hybrid DFT (HSE06) run on Y₃Pd in Pnma finished: calculated band gap = 0.00 eV [measured: band gap = 0 eV (metallic, no gap)]
DFT (r2SCAN) run on Li₂CN₂ in I4/mmm, (100) facet, 5.5 Å thick finished: surface energy = 0.44 J/m²
DFT (r2SCAN) run on Al₄PAsSb₂ in P3m1, substitutional Ti impurity at the Al site (next to 1 As and 3 Sb), 1/36 substitution finished: lattice constant a = 4.141 Å, lattice constant c = 13.72 Å, mean distance from the doped site to its 4 nearest neighbours = 2.624 Å, change in volume per atom = 0.192 %
DFT (PBEsol) run on Ti₂TaW₂Mo₄ in C2/m, (001) facet, 20.1 Å thick finished: work function = 4.60 eV
hybrid DFT (HSE06) run on Fe2Co5Ni5 in C2/m finished: calculated band gap = 0.00 eV
HISS run on Pd₂PtSn₂ in Cmc2₁ finished: calculated band gap = 0.00 eV
HISS run on BaAgBiSe₃ in P2₁/m, (010) facet, 8.5 Å thick finished: calculated band gap = 2.34 eV
MS-B86bl run on mitrofanovite Pt3Te4 in R-3m, Ir substituting for Pt (next to 3 Pt and 3 Te), 1 in 12 (remark: doubtful: it includes the strain energy of another functional's geometry) finished: substitution energy = 0.95 eV
DFT (PBEsol) run on Y3CuGa2Al3 in P-62m, (10-10) surface, 17.9 Å film finished: work function = 3.28 eV
hybrid DFT (HSE06) run on CuInW2O8 in P2, neutral W interstitial, 24-atom cell finished: calculated widest gap near the Fermi level = 1.219 eV, calculated gap between filled and empty levels = 1.219 eV, net spin moment of the cell = 2 μB
r²SCAN+SOC run on Ba₂CaAg₂S₄ in C2/m, (010) facet, 4.0 Å thick (remark: doubtful: it includes the strain energy of another functional's geometry) finished: surface energy = 0.51 J/m²
HSE12s run on Zr₂CoS₄ in Cm finished: calculated band gap = 0.00 eV
optB88-vdW run on Sr3Bi2S4Te2 in R-3m, neutral Bi-on-Te antisite, 33-atom cell (remark: doubtful: the moment doesn't fit the electron count, so bands are partly filled on this k-mesh) finished: net spin moment of the cell = 0.551 μB, largest spin moment on one atom = 0.128 μB
DFT (r2SCAN) run on Zr₄Fe₂Pt₂SbAs₃ in C2 finished: mean electron mass = 0.50 electron masses
DFT (r2SCAN) run on Mg3ZnAl3Ge2 in P-62m finished: lattice constant a = 6.726 Å, lattice constant c = 4.101 Å, density = 3.767 g/cm³, mean distance to the nearest neighbour = 2.650 Å, shortest distance between two atoms = 2.593 Å
DFT (r2SCAN) run on Ba₂AlBiO₆ in Fm-3m finished: lattice constant a = 8.131 Å